DFT results

[r²SCAN] manganese(II) borohydride [I41/acd]: Pugh's ratio B/G = 2.07, longitudinal sound velocity = 5.61 km/s, shear sound velocity = 3.04 km/s, average acoustic velocity = 3.40 km/s, Debye temp. = 505 K, minimum lattice thermal conductivity = 1.6 W/(m K)
[r²SCAN] W2Mn3Co [R-3m] (remark: metallic, and in good metals electrons carry most of the heat): Pugh's ratio B/G = 1.42, longitudinal sound velocity = 5.52 km/s, shear sound velocity = 3.33 km/s, average acoustic velocity = 3.68 km/s, Debye temp. = 469 K, minimum lattice thermal conductivity = 1.2 W/(m K)
[r²SCAN] Sr6Zn5 [Immm] (remark: metallic, and in good metals electrons carry most of the heat): Pugh's ratio B/G = 1.52, longitudinal sound velocity = 3.36 km/s, shear sound velocity = 1.99 km/s, average acoustic velocity = 2.21 km/s, Debye temp. = 207 K, minimum lattice thermal conductivity = 0.41 W/(m K)
[r²SCAN] KSmP2S7 [P21/c]: Pugh's ratio B/G = 1.92, longitudinal sound velocity = 3.67 km/s, shear sound velocity = 2.04 km/s, average acoustic velocity = 2.27 km/s, Debye temp. = 232 K, minimum lattice thermal conductivity = 0.51 W/(m K)
[r²SCAN] Cu2AuZn2 [C2/m] (remark: metallic, and in good metals electrons carry most of the heat): Pugh's ratio B/G = 3.54, longitudinal sound velocity = 4.15 km/s, shear sound velocity = 1.88 km/s, average acoustic velocity = 2.12 km/s, Debye temp. = 264 K, minimum lattice thermal conductivity = 0.77 W/(m K)
[r2SCAN+rVV10] K2AgPS4 [P-1]: Pugh's ratio B/G = 2.37, longitudinal sound velocity = 3.59 km/s, shear sound velocity = 1.87 km/s, average acoustic velocity = 2.09 km/s, Debye temp. = 213 K, minimum lattice thermal conductivity = 0.48 W/(m K)
[r²SCAN] Dy3S2Cl5 [Pnma]: Pugh's ratio B/G = 2.77, longitudinal sound velocity = 3.96 km/s, shear sound velocity = 1.95 km/s, average acoustic velocity = 2.19 km/s, Debye temp. = 229 K, minimum lattice thermal conductivity = 0.54 W/(m K)
[r²SCAN] barium manganese arsenide [I4/mmm]: Pugh's ratio B/G = 1.68, longitudinal sound velocity = 3.98 km/s, shear sound velocity = 2.29 km/s, average acoustic velocity = 2.55 km/s, Debye temp. = 265 K, minimum lattice thermal conductivity = 0.58 W/(m K) [experiment: Debye temperature = 246 K (tetragonal ThCr2Si2-type, calorimetric, low-temperature heat capacity)]
[r2SCAN+rVV10] BaP4Te2 [Pnma]: Pugh's ratio B/G = 1.67, longitudinal sound velocity = 3.76 km/s, shear sound velocity = 2.17 km/s, average acoustic velocity = 2.41 km/s, Debye temp. = 238 K, minimum lattice thermal conductivity = 0.50 W/(m K)
[r²SCAN] Sr2Rh3As2 [C2/m] (remark: metallic, and in good metals electrons carry most of the heat): Pugh's ratio B/G = 2.77, longitudinal sound velocity = 4.02 km/s, shear sound velocity = 1.98 km/s, average acoustic velocity = 2.23 km/s, Debye temp. = 241 K, minimum lattice thermal conductivity = 0.59 W/(m K)
[r²SCAN] V3Se2S2 [C2/m]: Pugh's ratio B/G = 1.36, longitudinal sound velocity = 5.52 km/s, shear sound velocity = 3.36 km/s, average acoustic velocity = 3.71 km/s, Debye temp. = 420 K, minimum lattice thermal conductivity = 0.98 W/(m K)
[r²SCAN] Ti3Si [Cmcm] (remark: metallic, and in good metals electrons carry most of the heat): Pugh's ratio B/G = 2.25, longitudinal sound velocity = 6.92 km/s, shear sound velocity = 3.66 km/s, average acoustic velocity = 4.09 km/s, Debye temp. = 487 K, minimum lattice thermal conductivity = 1.3 W/(m K)